Relaxed structures from a DFT study of Pt on Al's site in MgAl2O4 (Fd-3m)

They can include metastable forms and reference structures, such as a clean host or a free molecule. Learned potentials proposed many of the starting structures, and made any amorphous part.

A periodic cell (Al23Mg12O48Pt, charge -1), relaxed in DD-RSH-CAM with forces of up to 0.11 eV/Å left:
84
Lattice="-8.0847 -4.0424 4.0424 -4.0424 4.0424 8.0847 -4.0424 8.0847 -4.0424" pbc="T T T"
Al -4 6.213 -1.998
O -5.943 6.218 -1.934
O -9.856 4.046 -0.186
Al -8.015 4.048 -0.08
O -4.203 6.204 -0.083
O -6.02 7.969 -0.069
Al -2.043 2.038 -0.021
Al -6.069 6.069 -0.004
O -3.944 1.923 0.097
O -6.119 4.168 0.06
O -7.935 5.933 0.072
Mg -11.21 4.885 0.918
Mg -7.086 1.04 0.999
Mg -7.111 9.092 1.06
O -7.91 4.05 1.763
O -3.944 0.122 1.903
O -2.166 1.927 1.9
O -6.195 5.919 1.923
Al -2.045 0.023 2.04
O -10.136 2.003 1.991
Al -4.049 2.026 2.016
Al -6.052 4.029 1.993
Al -8.139 5.924 1.988
O -10.088 6.09 2.041
O -8.258 7.828 2.035
Al -10.149 7.988 1.979
O -8.189 -0.096 2.14
Al -10.075 0.105 2.053
O -5.931 2.125 2.132
O -4.153 3.93 2.129
O -12.314 4.046 2.272
Mg -5.053 -1.031 3.033
Mg -9.015 3.203 3.112
Mg -5.113 7.087 3.058
O -8.381 5.515 3.747
O -8.231 -1.917 3.897
O -9.987 -0.095 3.938
O -4.153 2.128 3.935
O -5.934 3.906 3.928
O -10.092 7.828 3.869
Al -8.091 0.004 4.037
Al -4.047 4.047 4.035
Al -10.14 5.924 3.988
Pt -8.093 8.093 4.037
O -6.195 0.105 4.136
Al -6.053 2.014 4.052
Al -12.208 4.048 4.113
O -7.95 1.925 4.177
O -10.365 4.05 4.217
O -12.056 5.934 4.192
O -6.09 8.353 4.204
O -7.799 10.674 4.329
Mg -11.128 1.04 5.041
Mg -7.091 5.019 5.037
Mg -11.068 9.092 5.017
O -7.992 0.105 5.933
O -3.939 4.188 5.922
O -10.204 5.919 5.933
O -6.151 1.868 5.976
O -12.068 4.168 6.009
O -7.924 8.353 6.037
Al -8.076 2.014 6.075
Al -10.135 4.029 6.075
Al -12.132 6.069 6.058
O -5.988 6.226 6.139
O -12.197 7.969 6.108
O -9.996 2.125 6.196
O -8.2 3.906 6.194
O -14.061 6.218 6.185
Mg -9.07 7.087 7.015
Mg -9.094 -1.031 7.074
Mg -5.049 3.075 7.079
O -12.21 6.204 7.924
O -8.193 2.129 7.975
O -9.999 3.93 7.975
Al -10.112 2.026 8.079
Al -8.092 4.047 8.081
Al -14.126 6.213 8.128
O -10.225 0.122 8.184
O -12.03 1.923 8.184
O -6.206 4.188 8.189
O -10.228 1.927 9.962
Al -10.088 0.023 10.083
Al -12.148 2.038 10.085

A periodic cell (Al23Mg12O48Pt, charge -2, net moment 1 μB), relaxed in DD-RSH-CAM:
84
Lattice="-8.0847 -4.0424 4.0424 -4.0424 4.0424 8.0847 -4.0424 8.0847 -4.0424" pbc="T T T"
Al -3.98 6.188 -1.972
O -5.937 6.205 -1.93
O -9.845 4.032 -0.192
Al -8.003 4.045 -0.088
O -6.032 7.967 -0.071
Al -2.029 2.03 -0.014
O -7.924 5.906 0.038
Al -6.067 6.068 -0.003
O -4.21 6.231 -0.041
O -3.935 1.915 0.104
O -6.103 4.168 0.065
Mg -11.213 4.835 0.915
Mg -7.101 1.037 1.007
Mg -7.13 9.077 1.068
O -7.898 4.06 1.752
O -3.944 0.118 1.909
O -2.161 1.92 1.908
O -6.197 5.93 1.925
O -8.324 7.793 1.87
Al -2.04 0.011 2.05
O -10.107 2.046 2.016
Al -4.045 2.025 2.018
Al -6.051 4.04 1.988
Al -8.154 5.948 1.967
O -10.109 6.048 2.02
Al -10.153 7.973 1.972
Al -10.063 0.121 2.067
O -5.93 2.13 2.129
O -4.146 3.932 2.128
O -8.167 -0.108 2.171
O -12.319 4.032 2.283
Mg -5.053 -1.028 3.056
Mg -9.003 3.26 3.123
Mg -5.118 7.101 3.08
O -8.399 5.499 3.726
O -10.245 7.794 3.807
O -8.221 -1.946 3.904
O -4.156 2.136 3.932
O -5.932 3.919 3.925
O -9.95 -0.109 3.967
Al -8.087 0.004 4.04
Al -4.044 4.047 4.037
Al -10.159 5.945 3.974
Pt -8.094 8.086 4.049
O -6.223 0.116 4.114
Al -6.061 2.02 4.052
Al -12.217 4.046 4.126
O -7.953 1.954 4.175
O -10.375 4.06 4.23
O -12.086 5.908 4.203
O -5.938 8.38 4.274
O -7.777 10.673 4.351
Mg -11.123 1.036 5.021
Mg -7.1 5.046 5.028
Mg -11.059 9.077 5
O -8.008 0.116 5.909
O -3.931 4.174 5.926
O -10.202 5.929 5.933
O -6.158 1.884 5.967
O -12.064 4.171 6.026
Al -8.075 2.019 6.066
Al -10.139 4.039 6.077
Al -12.131 6.067 6.061
O -12.197 7.964 6.097
O -9.999 2.13 6.198
O -8.201 3.918 6.196
O -14.06 6.205 6.189
O -5.974 6.208 6.157
O -7.849 8.387 6.221
Mg -9.047 7.1 7.012
Mg -9.073 -1.028 7.074
Mg -5.033 3.047 7.094
O -12.176 6.224 7.92
O -8.193 2.135 7.972
O -9.999 3.931 7.981
Al -10.109 2.025 8.082
Al -8.089 4.046 8.084
Al -14.102 6.188 8.148
O -10.219 0.119 8.183
O -12.025 1.916 8.192
O -6.2 4.174 8.197
O -10.219 1.92 9.966
Al -10.08 0.01 10.088
Al -12.143 2.031 10.098

A periodic cell (Al23Mg12O48Pt, charge -3), relaxed in DD-RSH-CAM with forces of up to 0.15 eV/Å left:
84
Lattice="-8.0847 -4.0424 4.0424 -4.0424 4.0424 8.0847 -4.0424 8.0847 -4.0424" pbc="T T T"
Al -6.081 8.092 -1.955
Al -4 6.09 -1.929
O -6.001 6.249 -1.792
O -3.759 4.284 -1.677
O -9.841 3.993 -0.18
Al -8.003 4.048 -0.058
Al -2.012 2.007 -0.004
Al -6.077 6.095 0.043
O -4.194 6.253 -0.006
O -6 8.012 -0.034
O -3.933 1.89 0.12
O -6.113 4.158 0.109
O -7.926 5.875 0.052
Mg -11.179 4.832 0.929
Mg -7.104 0.995 1.011
Mg -7.144 9.097 1.092
O -8.353 7.781 1.699
O -7.917 4.101 1.827
O -3.952 0.117 1.924
O -2.143 1.906 1.925
O -6.184 5.947 1.925
Al -10.096 0.049 2.019
O -10.111 1.981 2.003
Al -4.042 2.017 2.02
Al -6.055 4.053 1.994
O -10.087 6.006 2.016
Al -8.149 6.017 1.993
O -5.943 2.131 2.114
O -4.138 3.923 2.119
O -8.164 -0.157 2.161
O -12.297 3.972 2.253
Mg -5.034 -1.033 3.097
Mg -9.053 3.156 3.059
Mg -5.094 7.097 3.072
O -10.367 7.727 3.747
O -8.316 5.84 3.795
O -8.198 -1.995 3.905
O -4.165 2.143 3.918
O -5.94 3.943 3.894
O -9.914 -0.17 3.988
Al -8.095 -0.017 4.016
Al -6.098 2.028 4.003
Al -4.035 4.034 4.027
Al -10.112 5.961 3.961
Pt -8.767 8.906 4.02
O -6.257 0.117 4.066
O -8.007 1.932 4.109
Al -12.189 4.051 4.114
O -10.296 4.094 4.199
O -12.068 5.885 4.191
O -5.904 8.321 4.262
O -7.69 10.566 4.311
Mg -11.119 0.986 4.971
Mg -7.104 5.067 5.012
Mg -11.043 9.136 5.016
O -6.25 1.966 5.823
O -8.004 0.115 5.874
O -3.918 4.144 5.921
O -10.196 5.932 5.934
Al -6.096 -0.109 5.966
Al -8.093 2.02 6.017
O -12.016 4.165 6.017
Al -12.098 6.072 6.049
Al -10.124 4.038 6.069
O -12.179 7.964 6.103
Al -14.099 8.077 6.053
O -10.002 2.12 6.17
O -8.215 3.933 6.178
O -14.01 6.189 6.187
O -5.955 6.158 6.164
Mg -9.061 7.087 7.042
Mg -9.031 -1.025 7.072
Mg -5.101 3.031 7.052
O -12.142 6.222 7.935
O -8.207 2.137 7.951
O -9.996 3.917 7.979
Al -10.098 2.007 8.074
Al -8.088 4.034 8.089
Al -14.037 6.087 8.141
O -10.201 0.102 8.179
O -12.004 1.893 8.188
O -6.2 4.162 8.214
O -10.198 1.901 9.973
Al -12.126 2.001 10.102

A periodic cell (Al23Mg12O48Pt, charge +3, net moment 2 μB), relaxed in HSE06 with forces of up to 0.14 eV/Å left:
84
Lattice="-8.0847 -4.0424 4.0424 -4.0424 4.0424 8.0847 -4.0424 8.0847 -4.0424" pbc="T T T"
O -5.912 6.15 -1.92
Al -4.042 6.17 -1.933
O -9.993 3.94 -0.091
O -4.152 6.162 -0.088
O -5.956 7.954 -0.116
Al -2.033 2.017 0.017
Al -8.074 4.035 -0.01
Al -6.067 6.056 0.008
O -3.93 1.905 0.117
O -6.181 4.161 0.127
O -7.983 5.954 0.102
Mg -7.047 0.998 1.016
Mg -11.13 5.077 0.996
Mg -7.018 9.152 0.95
O -3.922 0.095 1.91
O -10.264 1.868 1.906
O -2.142 1.909 1.918
O -7.996 4.125 1.917
O -6.217 5.96 1.932
Al -2.032 0.018 2.013
Al -4.048 2.015 2.028
Al -6.062 4.015 2.041
Al -8.092 5.96 1.952
O -8.185 -0.1 2.135
Al -10.016 -0.009 2.098
O -5.954 2.123 2.136
O -4.171 3.931 2.145
O -12.227 3.956 2.139
O -9.969 6.211 2.148
O -8.161 7.983 2.155
Mg -5.059 -1.009 3.009
Mg -5.003 7.024 3.003
Mg -9.094 2.998 3.056
O -8.211 -1.898 3.926
O -10.009 -0.1 3.94
O -4.166 2.125 3.938
O -5.962 3.916 3.945
O -8.23 6.135 3.932
Al -8.092 -0.005 4.046
Al -6.063 2.012 4.035
Al -4.046 4.039 4.05
O -10.028 7.942 3.95
Pt -8.091 8.077 4.049
Al -12.149 4.041 4.068
O -10.231 4.135 4.144
Al -10.187 5.984 4.05
O -6.172 0.088 4.155
O -7.971 1.888 4.169
O -12.042 5.948 4.153
O -6.147 8.216 4.158
O -7.951 10.014 4.152
Mg -11.12 0.995 5.089
Mg -7.041 5.005 5.095
Mg -11.177 9.136 5.097
O -10.22 5.947 5.932
O -7.998 8.149 5.94
Al -6.173 -0.006 5.993
O -8.002 0.09 5.96
O -6.162 1.858 5.974
O -12.024 4.156 5.954
O -3.938 4.152 5.967
Al -8.11 2.018 6.073
Al -10.109 4.019 6.08
Al -12.132 6.059 6.07
O -10.004 2.127 6.18
O -8.197 3.919 6.172
O -14.044 6.166 6.208
O -5.972 6.207 6.165
O -12.24 7.959 6.186
Mg -5.1 3.069 7.041
Mg -9.133 -1.009 7.082
Mg -9.164 7.004 7.148
O -8.2 2.124 7.969
O -9.994 3.93 7.972
O -12.224 6.167 7.988
Al -10.111 2.016 8.091
Al -8.092 4.034 8.09
Al -14.078 6.133 8.089
O -10.228 0.102 8.211
O -12.021 1.907 8.212
O -6.174 4.155 8.196
O -10.218 1.905 10
Al -10.113 0.011 10.103
Al -12.112 2.011 10.108
